Formula; Space group; Case; Method; Remark; Calculated band gap [eV]; observed
Cu3AgCl4; I-42m; -0.8% biaxial strain parallel to (001); evGW@r²SCAN; -; 2.19; -
fluorite-type SrCl2; -; +2.4% biaxial strain parallel to (111); HSE06; -; 6.40; unstrained SrCl2 (Fm-3m): band gap 7.5 eV (Cl K and L2)
YPt6B2; P6/mmm; -; HSE12s; -; 0.00; -
Si2CGe; P-4m2; uniaxial [100] strain of -0.5%; SCAN+rVV10; doubtful: the gap is so narrow that the bands may be crossed or inverted; 0.02; -
ordered In0.4Al0.6N; R3m; -1% biaxial strain parallel to (0001); HSE06; -; 2.06; -
PbCd2S3; Imm2; uniaxial [001] strain of +1.5%; HISS; -; 2.66; -
MgInCl3; Pm-3m; -; HSE06; -; 4.37; -
InBiSe2; R3m; -; HSE06; -; 0.81; -
ScBi2SbSe2Te4; Pm; -; HSE06+D3(BJ); -; 0.93; -
SrCaMgPAs; Cmc21; at 1.5 GPa; DD-PBE0; -; 1.80; -
BSe; R-3m; +1.6% biaxial strain in the (0001) plane, other dimensions held; evGW0@r²SCAN; doubtful: a control may not isolate what it is meant to, or may not be quite as described; 2.82; -
HfPtZn; P-62m; -; HSE06; -; 0.00; -
ordered ZrIn0.5Al0.5; P4/mmm; -0.5% biaxial strain parallel to (100); HISS; -; 0.00; -
CsSnCl3; I4/mcm; in the unit cell of CsSnBr3; PBEsol0; -; 2.39; unstrained CsSnCl3 (phase not stated): band gap 2.8 eV
zinc blende ZnS; -; -2% biaxial strain parallel to (110); DD-PBE0; -; 3.40; unstrained ZnS (cubic, F-43m): band gap 3.8 eV (single crystal)
Mg3Cu2In; P4/mmm; -; HSE06; -; 0.00; -
CuAu2InSb2; P-4m2; -; HSE06; -; 0.00; -
ZnTl2SnAs4; I-42m; in the unit cell of ZnIn2SnAs4; LDA; -; 0.00; -
PbHgTeSe; Cm; -; mBJ; -; 1.33; -
AuInTe2; I-42d; -; HISS+SOC; doubtful: so small a gap may close between the k-points; 0.06; -
CuAu-I-type MnPd; -; under uniaxial strain of -2.25% in the [110] direction, other dimensions fixed; SCAN; -; 0.00; -
CuSc2O; R3m; -1.5% biaxial strain in the (0001) plane; LDA; -; 0.00; -
CoPtF6; R-3; -; TASK; -; 1.20; -
Pd4Zn2AgSn; P4/mmm; -; HSE06; -; 0.00; -